Simulation summary

Ag2ZnI4 (space group I-4) was studied in DFT-r2SCAN, where its modulus of rigidity equals 7 GPa and its elastic modulus (E) equals 18 GPa. Within r2SCAN+rVV10, Y2Rh2IrAuHg2 (space group Pmmm) is found to have a modulus of rigidity of 51 GPa. Within DFT-r2SCAN, chalcopyrite CuFeS2 is found to have a modulus of rigidity of 27 GPa and an elastic modulus (E) of 73 GPa. Experimentally, it has a shear modulus of 26.94 GPa (tetragonal chalcopyrite, ceramic, 300 K, derived from ultrasonic sound velocities) and a Young's modulus of 69.9 GPa (tetragonal chalcopyrite, ceramic, 300 K, derived from ultrasonic sound velocities). CoPd7Se8 (space group P-4) was studied in DFT-r2SCAN, where its modulus of rigidity equals 25 GPa and its elastic modulus (E) equals 69 GPa. Within DFT-r2SCAN, YPt4In (space group Cmmm) is found to have a modulus of rigidity of 57 GPa and an elastic modulus (E) of 155 GPa. Within DFT-r2SCAN, Sr2Mn2P2NH (space group Cmcm) is found to have a modulus of rigidity of 24 GPa and an elastic modulus (E) of 63 GPa. HgAs2O6 (space group P-31m) was studied in r2SCAN+rVV10, where its modulus of rigidity equals 48 GPa and its elastic modulus (E) equals 129 GPa. CrTiN2 (space group R-3m) was studied in DFT-r2SCAN, where its modulus of rigidity equals 193 GPa and its elastic modulus (E) equals 472 GPa. MgSc2GaTiN5 (space group P3m1) was studied in DFT-r2SCAN, where its modulus of rigidity equals 68 GPa and its elastic modulus (E) equals 181 GPa. Sc2Pd3PtGa2 (space group Pn-3m) was studied in DFT-r2SCAN, where its modulus of rigidity equals 27.9 GPa and its elastic modulus (E) equals 78.7 GPa. LaPdSb (space group F-43m) was studied in DFT-r2SCAN, where its modulus of rigidity equals 35 GPa and its elastic modulus (E) equals 92 GPa. La2MnTiO6 (space group P21/c) was studied in r2SCAN+U, where its modulus of rigidity equals 72 GPa and its elastic modulus (E) equals 188 GPa. Within DFT-r2SCAN, Li5AsO (space group Pnma) is found to have a modulus of rigidity of 33 GPa and an elastic modulus (E) of 79 GPa. Within DFT-r2SCAN, MnIr3 (space group P63/mmc) is found to have a modulus of rigidity of 132 GPa and an elastic modulus (E) of 342 GPa. Within r2SCAN+rVV10, BC2N (space group P-6m2) is found to have a modulus of rigidity of 116 GPa and an elastic modulus (E) of 279 GPa. In the lab, BC2N (cubic (c-BC2N)) shows a shear modulus of 238 GPa (polycrystal, nanostructure, nanocrystalline, Brillouin scattering). LiRh2Ga (space group Fm-3m) was studied in DFT-PBEsol, where its modulus of rigidity equals 74 GPa and its elastic modulus (E) equals 193 GPa.